Simulation summary

AgTaCl6 (R-3) (under biaxial strain of +0.75% in the (0001) plane) was studied in DFT-r2SCAN (remark: without LO-TO splitting), where its top zone-centre optical mode equals 376 cm-1. Within r2SCAN+D3(BJ), ZrS3 (zirconium trisulphide) (P21/m) (uniaxially strained by -2% along [100]) (remark: without LO-TO splitting) is found to have a top zone-centre optical mode of 538 cm-1. In the lab, unstrained ZrS3 (P21/m) shows a highest zone-centre phonon of 527 cm⁻¹ (298 K, Ag mode, Raman). Sr2Au3Ge (R-3m) was studied in HISS (remark: without LO-TO splitting), where its top zone-centre optical mode equals 145 cm-1. CdO (Fm-3m) (-2.25% biaxial strain in the (110) plane) was studied in rev-vdW-DF2 (remark: without LO-TO splitting), where its top zone-centre optical mode equals 319 cm-1. Experiment gives unstrained CdO (rocksalt, Fm-3m) a highest zone-centre phonon of 262 cm⁻¹ (infrared measurements). Within DFT-PBEsol, W2Nb (Cmcm) (remark: without LO-TO splitting) is found to have a top zone-centre optical mode of 261 cm-1. SrCaPb2O6 (Pmc21) (in the SrCaTi2O6 lattice) was studied in DFT-PBEsol (remark: without LO-TO splitting), where its top zone-centre optical mode equals 791 cm-1. Within DFT-r2SCAN, NaCeOsH6 (F-43m) (at 8 GPa) (remark: without LO-TO splitting) is found to have a top zone-centre optical mode of 1981 cm-1. Au4SnSb (C2/m) was studied in PET-OMAD-S (machine-learned potential) (remark: without LO-TO splitting), where its top zone-centre optical mode equals 127 cm-1. ScTiZr6Cu4 (I4mm) (-1.2% biaxial strain in the (001) plane) was studied in DFT-r2SCAN (remark: without LO-TO splitting), where its top zone-centre optical mode equals 256 cm-1. Within DFT-PBEsol, Mg3VO4 (P2/c) (under biaxial strain of -3.6% in the (100) plane) (remark: without LO-TO splitting) is found to have a top zone-centre optical mode of 617 cm-1. NiIn2 (Fm-3m) (under biaxial strain of +2% in the (001) plane) was studied in SevenNet-l3i5 (machine-learned potential) (remark: without LO-TO splitting), where its top zone-centre optical mode equals 128 cm-1. Within PET-MAD-S 1.6 (machine-learned potential), MgZn3STe3 (R3m) (remark: without LO-TO splitting) is found to have a top zone-centre optical mode of 324 cm-1. Within DFT-PBEsol, ZrRh2Au (P4/mmm) (remark: without LO-TO splitting) is found to have a top zone-centre optical mode of 203 cm-1. Within PET-MAD-S 1.6 (machine-learned potential), Mg5ZnTe6 (P-31m) (uniaxially strained by +1% along [0001]) (remark: without LO-TO splitting) is found to have a top zone-centre optical mode of 284 cm-1. Within DFT-r2SCAN, Nb2PdSi2 (Immm) (remark: without LO-TO splitting) is found to have a top zone-centre optical mode of 488 cm-1. ZnN2F2 (C2/m) was studied in HSE06+D3(BJ) (remark: without LO-TO splitting), where its top zone-centre optical mode equals 2482 cm-1.